Calculated properties

Crystal & Space group & System & experiment & Method & Remark & Result \\
\hline
SnVO4 & Cmmm & - & - & r²SCAN+rVV10 & - & density 5.96 g/cm³; energy above competing phases 36 meV/atom; cohesive energy 5.58 eV/atom \\
(12$\bar{3}$2) Co$_{5}$Ge surface & P$\bar{3}$m1 & - & - & DFT (r2SCAN) & - & work function 4.38 eV \\
IrZrAs & Pnma & - & - & DFT (r2SCAN) & - & volume 16.6 Å³ per atom \\
CuNa$_{24}$K$_{5}$ & I$\bar{4}$2m & - & - & DFT (r2SCAN) & - & density 1.07 g/cm³; cohesive energy 1.09 eV/atom; states at Fermi level 0.442 per eV per atom \\
BiAs$_{3}$O$_{6}$ & P$\bar{3}$ & - & - & r²SCAN+rVV10 & - & formation energy -1.29 eV per atom \\
W$_{5}$Si$_{3}$ (pentatungsten trisilicide) & P4/nmm & - & W5Si3 (tetragonal, I4/mcm): formation enthalpy -135.1 kJ/mol (298 K) & DFT (r2SCAN) & - & formation energy -0.17 eV per atom \\
PdAlGe$_{2}$Ir$_{2}$Te$_{3}$ & P2$_{1}$/c & - & - & r²SCAN+rVV10 & - & volume 20.3 Å³ per atom \\
Ba$_{4}$GeO & I4mm & - & - & DFT (r2SCAN) & - & volume 39.7 Å³ per atom \\
ZnInGaO$_{4}$ (IGZO) & P2/m & - & ZnInGaO4 (R-3m): band gap 3.27 eV (powder, optical gap) & hybrid DFT (HSE06) & - & computed least direct gap 3.35 eV \\
V$_{2}$PbO$_{7}$ & Pa$\bar{3}$ & - & - & a search for other structures (r²SCAN, from learned potentials' guesses) & - & height above the crystal of the lowest other structure that a search finds -52 meV per atom \\
CdSi$_{12}$O$_{24}$ & Cm & - & - & hybrid DFT (HSE06) & - & computed least direct gap 4.07 eV; computed band gap with spin-orbit coupling 3.95 eV \\
Zr$_{3}$LaBa$_{2}$AsO$_{8}$ & Pmma & - & - & DFT (r2SCAN) & - & volume 16.4 Å³ per atom \\
LiBaAlTe3 & Cmcm & - & - & DFT (r2SCAN) & - & formation energy -1.22 eV per atom \\
Zn3WN4 & Pmn21 & - & - & r²SCAN+rVV10 & - & volume 12.1 Å³ per atom \\
cubic ZnIn2S4 & Fd-3m & - & volume 21.21 Å³/atom (diffraction) & r²SCAN+rVV10 & - & volume 21.3 Å³ per atom \\
CsBiHf2S6 & C2/m & - & - & r²SCAN+rVV10 & - & formation energy -1.44 eV per atom \\
ZnO2 & Pnnm & (210) surface & - & DFT (r2SCAN) & - & surface energy 1.02 J/m² \\
Sn$_{2}$Cu$_{2}$Ir$_{3}$Hf$_{3}$Sc$_{2}$Sb$_{3}$ & Imm2 & - & - & hybrid DFT (HSE06) & - & computed least direct gap 0.82 eV \\
BaLaZr2SbO5 & P4/nmm & - & - & DFT (r2SCAN) & - & density 6.04 g/cm³; cohesive energy 6.50 eV/atom \\
(105) Zr$_{4}$Ge$_{3}$Si$_{5}$ surface & I$\bar{4}$m2 & - & - & DFT (r2SCAN) & - & surface energy 1.38 J/m² \\
NaNiPtSi3 & P-3m1 & - & - & r²SCAN+rVV10 & - & formation energy -0.35 eV per atom \\
(21$\bar{3}$1) GaLiGeO$_{4}$ surface & R3 & - & - & DFT (r2SCAN) & perhaps lowered by a distortion & surface energy 1.37 J/m² \\
Mg$_{3}$Se$_{2}$S & P$\bar{3}$m1 & - & - & r²SCAN+rVV10 & - & computed band gap 2.56 eV \\
CdRb$_{2}$O$_{2}$ & Pbcn & - & - & r²SCAN+rVV10 & - & formation energy -1.29 eV per atom \\